LaNi2Ga in P63/mmc
functional: PET-OMat-S (machine-learned potential)
atomic volume: 18 Å³ per atom

NiGe2 in No. 225, (311) facet, 8.5-Å-thick slab
functional: LDA
remark: doubtful: it includes the strain energy of another functional's geometry
E_surf: 1.2 J/m^2

Zr2IrCo in P4/mmm, Nb substituting for Zr, 1 in 16
functional: PBEsol
remark: not the ground state
substitutional energy: 0.9 eV

Y3SeS2 in P-3m1, neutral Y vacancy (next to 3 S and 3 Se), 24-atom cell
functional: rev-vdW-DF2
average DOS within approximately ±0.4 eV of the Fermi level: 0.389 states/eV per atom

Zr4RuRh in No. 123, neutral Rh vacancy, 24-atom cell, chemical potentials of the pure elements
functional: HSE06
remark: doubtful: it includes the strain energy of another functional's geometry
ΔEf: 2.6 eV

Sn5SSe4 in C2/m
functional: HLE16
remark: doubtful
CBM effective mass: 0.14 m_0

MnSn2SbO8 in No. 65, neutral Sn vacancy, 24-atom cell, chemical potentials of the pure elements
functional: AM05
remark: doubtful: it includes the strain energy of another functional's geometry
ΔEf: 6.6 eV

KTaO3 in No. 38
functional: optB88-vdW
remark: doubtful
hole effective mass (harmonic mean over directions): 1.445 m_0

LaPt2Zn4 in No. 136
functional: PET-OMat-S (machine-learned potential)
elastic constant C44: 22.06 GPa
Poisson's ratio (Voigt–Reuss–Hill average): 0.393
speed of sound (longitudinal, polycrystalline): 3.500 km s⁻¹
transverse wave speed cT in a polycrystalline solid: 1.470 km s⁻¹
ΘD (elastic): 188.3 K

Y3Ni in No. 62, (100) facet, 10.2-Å-thick slab
functional: PBEsol
workfunction: 2.8 eV

ScRh4Ga3 in No. 47, neutral interstitial C atom, 32-atom cell, chemical potentials of the pure elements
functional: r2SCAN+rVV10+SOC
remark: doubtful: it includes the strain energy of another functional's geometry
ΔEf: 3.4 eV

Hf6Sb2As, (10-10)-oriented film, slab thickness of about 13 Å, surface indexed in the ordered cell
functional: r2SCAN
workfunction: 4.0 eV

LaRh2CoGa4 in No. 166
functional: r2SCAN
unit cell dimension a: 4.174 Å
unit-cell edge length c: 26.73 Å
density ρ: 8.431 g/cm3
average nearest-neighbour interatomic distance: 2.579 Å
minimum interatomic distance: 2.462 Å

Bi5SbS4Te5 in Cm, Ge substituting for Bi (site 2 of 5), 10% Ge
functional: r2SCAN+D3(BJ)
unit cell dimension a: 19.99 Å
unit-cell parameter b: 4.206 Å
unit-cell edge length c: 13.95 Å
average bond length at the dopant site (6 nearest neighbors): 2.920 Å
relative change in mean atomic volume: -2.011 %

MnS2 in No. 166
functional: rev-vdW-DF2
atomic volume: 17 Å³ per atom
measured: MnS2 (Pa-3): volume = 18.76 Å³/atom (diffraction)

KScSe2 in No. 166, (11-20) facet, 5.9-Å-thick slab
functional: HISS
calculated minimum direct band gap: 2.619 eV

Hf2Zr2Ta3NbSn4 in No. 5
functional: r2SCAN+D3(BJ)-ATM
average DOS within approximately ±0.4 eV of the Fermi level: 0.505 states/eV per atom

ordered Sn0.25Si0.75Se2 in No. 5
functional: MACE-MPA-0 (machine-learned potential)
atomic volume: 29 Å³ per atom

CdZn3Se2Te2 in No. 156
functional: PBEsol
G_VRH: 20.52 GPa
polycrystalline Young's modulus (Hill): 54.37 GPa
elastic constant C11: 77.78 GPa
elastic constant C12: 38.99 GPa
elastic constant C13: 32.50 GPa
elastic constant C33: 102.9 GPa

V7W6 in R-3m
functional: PET-OMat-S (machine-learned potential)
compression modulus: 232 GPa

LiRhSe2 in No. 164, neutral interstitial Rh, 36-atom cell, chemical potentials of the pure elements
functional: r2SCAN
ΔEf: 2.3 eV

alpha-PbO2-type GeO2 in Pbcn, Se substituting for O, 1 in 16
functional: DD-PBE0
calculated maximum gap around the Fermi energy: 2.481 eV
calculated E_LUMO − E_HOMO: 2.481 eV
measured: undoped GeO2 (rutile, P42/mnm): band gap = 4.68 eV (10 K, optical absorption)

Ba3Ge2Si2 in No. 71
functional: r2SCAN
average DOS within approximately ±0.4 eV of the Fermi level: 0.519 states/eV per atom

Ga5Al2Sb7 in No. 8
functional: HSE06
calculated maximum gap around the Fermi energy: 0.957 eV
calculated E_LUMO − E_HOMO: 0.957 eV